At the PBEsol level, ScAlO3 [P3m1] (at p = 10 GPa) shows a mean atomic volume of 10.0 Å3/atom. When ScAlO3 (Pnma) at ambient pressure is measured, the volume is 9.30 Å³/atom (diffraction).
According to PBEsol, Mn6PtAl2 [P-62m] (at p = 10 GPa) (remark: doubtful) has a mean atomic volume of 11.3 Å3/atom.